Q: What does HSE06 hybrid DFT give for indium arsenate [Cmcm, no. 63]?
A: The theoretical direct band gap is 3.72 eV.

Q: What does r2SCAN+rVV10 give for BaBiO₂Br [P4/nmm, no. 129]?
A: The theoretical Eg is 2.0 eV.

Q: What does DFT (PBE) give for HgInAsTe [R3m, no. 160]?
A: The ρ is 6.51 g cm⁻³, the cohesive energy Ec is 2.15 eV per atom and the electronic density of states at the Fermi level N(EF) is 0.02 per eV per atom.

Q: What does B3LYP-D3(BJ) give for B(C(F)F)Cl2, 100 °C?
A: The transition-state (TS) energy for the reaction on oxide is 0.12 eV and the energy of reaction on the oxide is -0.73 eV.

Q: What does DFT (PBE) give for ThCr2Si2 [I4/mmm]?
A: The ρ is 7.47 g cm⁻³, the energy above the lowest-energy combination of other phases is 20 meV/atom, the cohesive energy Ec is 5.20 eV per atom and the electronic density of states at the Fermi level N(EF) is 0.64 per eV per atom.
In experiments on ThCr2Si2 (I4/mmm), the density is 7.53 g/cm³ (ThCr2Si2 type, X-ray density, X-ray diffraction).

Q: What does r2SCAN meta-GGA give for rock-salt ZnO [Fm-3m]?
A: The donor level depth EC − ED (hydrogenic model) is 5.94 meV, the donor Bohr radius is 50.1 Å and the effective static dielectric constant seen by a point charge is 24.4.

Task: estimate the r2SCAN meta-GGA result for RbSnTeCl [Pmn2₁, no. 31].
Answer: magnetic moment per atom 0.0 μB/atom

Q: What does r2SCAN, with faces that a learned potential relaxed and DFT didn't give for YSF [P-3m1]?
A: The E_form of a 5 nm particle from MLFF-relaxed slabs not re-relaxed in DFT is -3.162 eV per atom.

Task: estimate the r2SCAN meta-GGA result for Ba₂Be₄Al₂O₉ [P3, no. 143].
Answer: ρ 4.53 g cm⁻³ and cohesive energy Ec 6.09 eV per atom

Q: What does HSE06 hybrid DFT give for NaTl₂F₄ [C2/m, no. 12]?
A: The theoretical direct band gap is 3.94 eV.

Q: What does r2SCAN meta-GGA give for PdGa [Pnma, no. 62]?
A: The average volume per atom is 16 Å³ per atom.
Measurements on PdGa (P213) find a volume of 14.68 Å³/atom (295 K, diffraction).

Q: What does VASP (PBE, rigid bands) give for H|Ge1Si1|H at −2.8% strain with 16.5×10¹² holes per cm²?
A: The electric-field-induced change in Eg is 62 meV.

Q: What does DD-r2SCANH with spin-orbit coupling give for Ta₉O₂₁(AsO₄) [I4̄, no. 82]?
A: The DD-r2SCANH minimum direct gap minus fundamental gap is 0.03 eV.

Task: estimate the r2SCAN meta-GGA result for cubic cadmium fluoride.
Answer: K0 113 GPa
In experiments on it, the bulk modulus is 100.53 GPa (fluorite, 295 K, isothermal, ultrasonic pulse).

Q: What does r2SCAN+rVV10 give for BaAg₂SnS₄ [I222, no. 23]?
A: The E_f is -0.9 eV per atom.

Task: estimate the r2SCAN+rVV10 result for Ra2ZnN2 [I4/mmm].
Answer: ρ 7.55 g cm⁻³, energy above the lowest-energy combination of other phases -56 meV/atom and cohesive energy Ec 3.42 eV per atom

Task: estimate the r2SCAN+rVV10 result for indium antimonate [Cmmm, no. 65].
Answer: theoretical Eg 1.4 eV

Q: What does r2SCAN meta-GGA give for Sm3Sc3Pd2Ag [P-62m] (remark: 4f moments left out)?
A: The maximum local magnetic moment is 0.15 Bohr magnetons, the saturation magnetization is 0.08 T and the unsigned degree of spin polarisation at EF is 3 %.

Task: estimate the r2SCAN meta-GGA result for cubic Laves phase LaRu₂.
Answer: ρ 10.01 g cm⁻³, energy above the lowest-energy combination of other phases 61 meV/atom, cohesive energy Ec 5.61 eV per atom and electronic density of states at the Fermi level N(EF) 0.95 per eV per atom

Task: estimate the DFT-LDA result for Hᵢ in Sr₃Y₂Pd₅ [P4/mmm, no. 123].
Answer: binding energy Eb of one inserted H atom 0.81 eV, effective volume of one added hydrogen atom 1.9 Å3 and change in the cell's net magnetic moment due to a single hydrogen interstitial 0.00 Bohr magnetons

Task: estimate the HSE with 33% exact exchange result for CuInSe2, doped with 10^18 cm⁻³ Li, grown at 600 °C with anion share 1 and copper share 0.7 (remark: a lower limit).
Answer: log10 of the solid solubility limit in atoms/cm³ 21.50

Task: estimate the r2SCAN+rVV10 result for Li₅ReO₆ [C2/m, no. 12].
Answer: ρ 5.21 g cm⁻³, energy above the lowest-energy combination of other phases -125 meV/atom and cohesive energy Ec 4.94 eV per atom

Task: estimate the r2SCAN meta-GGA result for potassium trifluorostannate(II) [Pnma, no. 62].
Answer: ρ 3.74 g cm⁻³, energy above the lowest-energy combination of other phases 48 meV/atom and cohesive energy Ec 4.01 eV per atom

Q: What does r2SCAN meta-GGA give for V₄RuRh₂Pt [Pm, no. 6]?
A: The theoretical Eg is 0.0 eV.